1. Na3LiH4 (Pm-3m, no. 221): PET-OMAD-S (machine-learned potential) ΔEf -0.23 eV atom⁻¹
2. SnPb3O4, 2D sheet: DFT-PBEsol ΔEf -1.13 eV atom⁻¹
3. HfTiSn2S5Se3 (Pm, no. 6): r2SCAN+D3(BJ) ΔEf -1.01 eV atom⁻¹
4. GaAl5As6 (Pm, no. 6): DFT-PBE (remark: doubtful: it includes the strain energy of another functional's geometry) ΔEf -0.48 eV atom⁻¹
5. ilmenite ZnSnO3: DFT-PBEsol ΔEf -1.60 eV atom⁻¹
6. Cs2AgVO4 (Cmc21, no. 36): DFT-PBE (remark: doubtful: it includes the strain energy of another functional's geometry) ΔEf -1.80 eV atom⁻¹
7. Ta2Nb2AsP3 (Cm): DFT-r2SCAN (remark: doubtful: it includes the strain energy of another functional's geometry) ΔEf -0.97 eV atom⁻¹
8. In3P2As (P3m1, no. 156): revTPSS (remark: doubtful: it includes the strain energy of another functional's geometry) ΔEf -0.15 eV atom⁻¹
9. B2 LiHg: DFT-PBEsol ΔEf -0.43 eV atom⁻¹ [expt.: formation enthalpy = -87 kJ/mol (291 K, thermochemical data quoted from Bichowsky and Rossini)]
10. WMo6C7 (P-6m2, no. 187): PET-MAD-S 1.6 (machine-learned potential) ΔEf -0.20 eV atom⁻¹
11. InS (P63/mmc, no. 194): DFT (LDA) (remark: doubtful: it includes the strain energy of another functional's geometry) ΔEf -0.63 eV atom⁻¹ [expt.: InS (Pnnm): formation enthalpy = -138.1 kJ/mol, or -0.7157 eV/atom (298.15 K)]
12. Mg2CdPr (Fm-3m, no. 225): DFT-PBE ΔEf -0.16 eV atom⁻¹
13. Nb4CN2 (I4/mmm, no. 139): PET-OMAD-S (machine-learned potential) ΔEf -1.02 eV atom⁻¹
14. PtCu5 (P-3m1, no. 164): SevenNet-l3i5 (machine-learned potential) ΔEf -0.02 eV atom⁻¹
15. Sc6AlInN8 (Cm, no. 8): DFT-PBEsol ΔEf -1.66 eV atom⁻¹
16. Cs2PdHgI5Cl (Fmm2): SevenNet-0 (machine-learned potential) ΔEf -0.98 eV atom⁻¹
17. SnSi3 (P2/m): SCAN (remark: doubtful: it includes the strain energy of another functional's geometry) ΔEf 0.14 eV atom⁻¹
18. Ti6NbMoCo16 (I-42m, no. 121): DFT-PBEsol ΔEf -0.28 eV atom⁻¹
19. Pt2GeSi (P21/m): DFT-r2SCAN ΔEf -0.58 eV atom⁻¹
20. GeCSi6 (Pm, no. 6): DFT-PBEsol ΔEf 0.17 eV atom⁻¹
21. Ge2SnN4 (I-42d, no. 122): DFT-PBE ΔEf 0.18 eV atom⁻¹
22. Ga-jadeite (NaGaSi2O6): PBEsol+D3(BJ) (remark: doubtful: it includes the strain energy of another functional's geometry) ΔEf -2.53 eV atom⁻¹
23. Cd3HgTe4 (Pm-3m, no. 221): DFT (LDA) ΔEf -0.21 eV atom⁻¹
24. WGeSi (Amm2, no. 38): DFT-PBEsol ΔEf -0.22 eV atom⁻¹